Computed values

monoclinic ordered Cd0.4Hg0.6S0.2Te0.8 (space group Cm, No. 8), -1.6% uniaxial strain parallel to [010]
functional: DFT (LDA)
cell volume per atom: 31.6 Å3/atom

rhombohedral YSc2InN4 (space group R3m, No. 160)
functional: TM
cell volume per atom: 12.5 Å3/atom

hexagonal TaIrGe (space group P-6m2, No. 187)
functional: HISS+SOC
cell volume per atom: 15.0 Å3/atom

monoclinic ordered PbMnS1.5Te0.5 (space group Pm, No. 6)
functional: r2SCAN+rVV10
remark: not the ground state
cell volume per atom: 28.1 Å3/atom

cubic InB3N4 (space group P-43m, No. 215), biaxial ε_∥ = +1%, (111) plane
functional: DFT-r2SCAN
cell volume per atom: 8.2 Å3/atom

As3AlN3Sb (space group Cm)
functional: DFT-HSE06
cell volume per atom: 16.5 Å3/atom

H3F2 (space group P1), at 6 GPa
functional: DFT (LDA)
cell volume per atom: 6.6 Å3/atom

monoclinic YSc2AlInN5 (space group Cm, No. 8)
functional: PET-OMAD-S+D3(BJ) (machine-learned potential)
cell volume per atom: 11.3 Å3/atom

tetragonal Al2HfZn3 (space group P4/mmm, No. 123)
functional: DFT-r2SCAN
cell volume per atom: 15.9 Å3/atom

CdHg2Zn2Se5 (space group I-4m2)
functional: DFT-PBEsol
cell volume per atom: 26.0 Å3/atom

orthorhombic ordered Hf0.5Ti0.5S2 (space group Imma, No. 74)
functional: PET-OMAD-S (machine-learned potential)
cell volume per atom: 20.3 Å3/atom

hexagonal HfTa2V3N6 (space group P-6m2, No. 187)
functional: DFT-r2SCAN
cell volume per atom: 9.8 Å3/atom

B2NP (space group P3m1)
functional: DFT-HSE06
cell volume per atom: 8.7 Å3/atom

tetragonal Cd2ZnS2Te (space group I-4m2, No. 119)
functional: Stillinger-Weber (force field)
cell volume per atom: 25.6 Å3/atom

tetragonal BeHgGeS4 (space group I-4, No. 82)
functional: DFT-HSE06
cell volume per atom: 21.1 Å3/atom

tetragonal O (oxygen) (space group P4_2/mnm, No. 136), under 1.5 GPa pressure
functional: r2SCAN+D3(BJ)-ATM
cell volume per atom: 14.8 Å3/atom

CdZn4SeTe4 (space group R3m), +1.2% biaxial strain in the (10-10) plane
functional: DFT-r2SCAN
cell volume per atom: 29.0 Å3/atom

cubic WNi3 (space group Pm-3n, No. 223)
functional: DFT-PBEsol
cell volume per atom: 11.7 Å3/atom

cubic NO2 (nitrogen dioxide) (space group Im-3, No. 204), under 3 GPa pressure
functional: r2SCAN+D3(BJ)
cell volume per atom: 10.9 Å3/atom
experimental value: NO2 (Im-3) at ambient pressure: volume 12.94 Å³/atom (100 K, diffraction)

tetragonal ZrTi2VGe2 (space group P4mm, No. 99)
functional: DFT-PBEsol
cell volume per atom: 16.2 Å3/atom

trigonal LaScNi2Sn2 (space group P-3m1, No. 164)
functional: DFT (LDA)
cell volume per atom: 19.7 Å3/atom

CsRbLi2BrCl3 (space group Cm)
functional: PBEsol+D3(BJ)
cell volume per atom: 26.8 Å3/atom

monoclinic TlI (thallium(I) iodide) (space group P2_1/m, No. 11)
functional: r2SCAN+rVV10
cell volume per atom: 38.2 Å3/atom
experimental value: TlI (Pm-3m): volume 36.99 Å³/atom (diffraction)

trigonal Cd3Se2Te (space group P3m1, No. 156)
functional: DFT-PBEsol
cell volume per atom: 30.2 Å3/atom

rhombohedral ordered Mg2Ge0.5Sn0.5 (space group R-3m, No. 166)
functional: DFT-PBEsol
cell volume per atom: 23.5 Å3/atom

tetragonal CuZr2Sb3 (space group P-4m2, No. 115)
functional: DFT (LDA)
cell volume per atom: 21.0 Å3/atom
experimental value: volume 22.51 Å³/atom (diffraction)

CaRuCoAs2 (space group I-4m2)
functional: DFT (LDA)
cell volume per atom: 16.4 Å3/atom

cubic SrCd3O4 (space group Pm-3m, No. 221)
functional: DFT-r2SCAN
cell volume per atom: 14.0 Å3/atom

cubic RuPtP (space group F-43m, No. 216)
functional: HSE12
cell volume per atom: 14.1 Å3/atom

triclinic Li2HgBr2I2 (space group P1, No. 1)
functional: PET-OMat-S (machine-learned potential)
cell volume per atom: 34.9 Å3/atom

trigonal ordered Ta0.5Nb1.5CP (space group P3m1, No. 156)
functional: DFT-PBEsol
cell volume per atom: 13.3 Å3/atom

LiZnH3 (space group R-3c)
functional: DFT-HSE06
cell volume per atom: 9.6 Å3/atom